Compound & Space group & Case & Method & Remark & Result & experiment \\
\hline
Cd$_{2}$MgSeTe$_{2}$ & P3m1 & - & r²SCAN & - & density 4.979 g/cm³; mean distance to the nearest neighbour 2.709 Å; lattice constant a 4.517 Å; lattice constant c 11.01 Å; mean distance from the Mg site to its 4 nearest neighbours 2.726 Å & - \\
GaSBr & C2/m & - & rVV10 & - & bulk modulus 20 GPa & - \\
Sc$_{3}$Te$_{2}$Se & P$\bar{3}$m1 & - & MACE-MPA-0 (machine-learned potential) & - & volume 23.9 Å³ per atom & - \\
copper selenite & P$\bar{1}$ & pressure: 2 GPa & HSE03 & not the ground state & computed band gap 2.73 eV & CuSeO3 (phase not stated) at ambient pressure: band gap 3.9 eV \\
BaNi$_{2}$As$_{2}$ & C2/m & - & r²SCAN & - & density 6.678 g/cm³; mean distance to the nearest neighbour 2.518 Å; lattice constant a 5.659 Å; lattice constant b 6.066 Å; lattice constant c 6.434 Å; β of the conventional cell 114.4 ° & - \\
ScCuS$_{2}$ & R$\bar{3}$m & - & HSE06 & - & computed smallest direct gap 3.180 eV & ScCuS2 (P3m1): smallest direct gap 2.3 eV (optical absorption) \\
Na$_{4}$RaP$_{2}$ & R$\bar{3}$m & uniaxial strain ∥ [1$\bar{1}$00]: -2% & PBEsol & - & energy relative to the unstrained cell 1.916 meV/atom; uniaxial stress, positive in tension -1.192 GPa & - \\
AuCu & Pm$\bar{3}$m & - & PBEsol & - & volume 14.2 Å³ per atom & AuCu (P4/mmm): volume 14.39 Å³/atom (diffraction) \\